Calculated properties

CrV4N5 (I4/m) was studied in SevenNet-l3i5 (machine-learned potential), where its VRH shear modulus G equals 63.54 GPa, its Hill Young's modulus EH equals 177.3 GPa, its elastic modulus C11 equals 466.4 GPa, its elastic modulus C12 equals 183.3 GPa, its elastic modulus C13 equals 176.9 GPa and its elastic modulus C33 equals 527.8 GPa.
Within DFT-r2SCAN, a sheet of W2SeTe3 (+3% uniaxial strain in its plane, at right angles to a shortest lattice vector) is found to have a theoretical E_gap of 1.07 eV.
Within optB86b-vdW, rutile platinum(IV) oxide is found to have a theoretical E_gap of 0.00 eV. Experimentally, PtO2 (P-3m1) has a band gap of 1.3 eV (film, optical).
TaCoBa2O6 (P4/mmm) (at 12 GPa) was studied in DFT-PBEsol, where its average DOS within approximately ±0.2 eV of the Fermi level equals 0.392 states/eV per atom, its spin polarisation in the vicinity of the Fermi level equals -67.91 % and its largest atomic spin magnetic moment equals 1.270 μB.
ordered CdSe0.8Te0.2 (I-4m2) was studied in r2SCAN+D4 (remark: doubtful: it includes the strain energy of another functional's geometry), where its E_f equals -0.69 eV per atom.
Within DFT-PBE, ordered GeSe0.5Te0.5 (R-3m) is found to have a V/N of 24.9 Å^3/atom.
Within DFT-PBEsol, MnS (Cmc21) (-1% uniaxial strain along [001]) is found to have a maximum distance from Mn to its first-shell neighbors of 2.329 Å and an average transverse strain of 0.418 %.
Within GFN1-xTB (tight binding), SnSi2Ge3 (I-4m2) (+1.5% biaxial strain in the (001) plane) (remark: without LO-TO splitting) is found to have an ω_max(Γ) of 331 cm⁻¹.
ordered LiGaSe1.5Te0.5 (R3m) (constrained to the In2Ga2Se3Te lattice) was studied in PBE+D3(BJ), where its average distance from each atom to its closest neighbor equals 2.644 Å and its average distance from the Li site to its 4 nearest neighbors equals 2.696 Å.
NaCl-type gallium(III) nitride was studied in DFT-PBEsol, where its theoretical minimum direct band gap equals 2.391 eV. As measured, GaN (hexagonal, P63mc) has a band gap of 3.5 eV (0 K).
Within GLLB-SC, a 2D sheet of Bi3SbSe2Te4 (in-plane strain: +0.75%, biaxial) is found to have a theoretical minimum direct band gap of 1.803 eV.
14H-SiC (P3m1) (+3% biaxial strain in the (0001) plane) was studied in DFT-PBE, where its theoretical minimum direct band gap equals 2.858 eV. When unstrained SiC (cubic, F-43m) is measured, the smallest direct gap is 6.0 eV (300 K).